Computed values

formula & symmetry & functional & volume [Å³/atom] & lab value \\
\hline
Ag2TeS3 & Cc, #9 & DFT (r2SCAN) & 24 & volume 22.90 Å³/atom (diffraction) \\
GdCuSi & P63/mmc & DFT (r2SCAN) & 19 & - \\
Fe2O(BO3) & Pc, #7 & r2SCAN+U & 10 & Fe2O(BO3) (P21/c): volume 9.83 Å³/atom (diffraction) \\
Ca2Fe2CP2 & C2/m, #12 & DFT (r2SCAN) & 16 & - \\
WCrFeAl & F-43m & DFT (r2SCAN) & 13 & - \\
Pd-Cu-Au-Zn compound PdCu2Au2Zn2 & C2/m, #12 & DFT (r2SCAN) & 14 & - \\
Pd-Pt-Cu-Ga compound PdPtCuGa & F-43m, #216 & DFT (r2SCAN) & 14 & - \\
potassium sodium aluminum oxide (KNa2AlO3) & Pnma, #62 & DFT (r2SCAN) & 14 & - \\
NaOH·4H2O & P2_12_12_1, #19 & r2SCAN+rVV10 & 8 & - \\
La2MgIn5 & I4/mmm & DFT (r2SCAN) & 27 & - \\
Y4ZnSe2S & P2/m, #10 & DFT (r2SCAN) & 24 & - \\
cesium mercury uranium sulfide (Cs2HgU3S8) & Cm, #8 & r2SCAN+rVV10 & 33 & - \\
C6H14N2O2Si & P-1, #2 & r2SCAN+rVV10 & 9 & volume 10.12 Å³/atom (194 K, diffraction) \\
Sr-Ag-Sn compound Sr4Ag3Sn & Pmm2, #25 & DFT (r2SCAN) & 33 & - \\
Sr4GaAs4 & P42/nmc & r2SCAN+rVV10 & 29 & - \\
potassium cadmium bromide (K2Cd3Br8) & C2/m, #12 & r2SCAN+rVV10 & 33 & - \\
K3Ni2AsO6 & C2/m, #12 & r2SCAN+U & 12 & - \\
Ba-Sr-Pt compound Ba5Sr3Pt2 & Ibam, #72 & DFT (r2SCAN) & 51 & - \\
CF4 & C2/c, #15 & r2SCAN+rVV10 & 12 & volume 13.32 Å³/atom (diffraction) \\
LaMn6Ga2Sn4 & P6/mmm & DFT (r2SCAN) & 19 & - \\
PbGdAuTe3 & Cmcm & r2SCAN+rVV10 & 30 & - \\
KCoSbF6 & P3, #143 & r2SCAN+U & 15 & - \\
hafnium copper silicide (HfCuSi) & I4/mmm, #139 & DFT (r2SCAN) & 15 & - \\
Eu2SiO3Cl2 & I4/m, #87 & DFT (r2SCAN) & 18 & volume 18.63 Å³/atom (diffraction) \\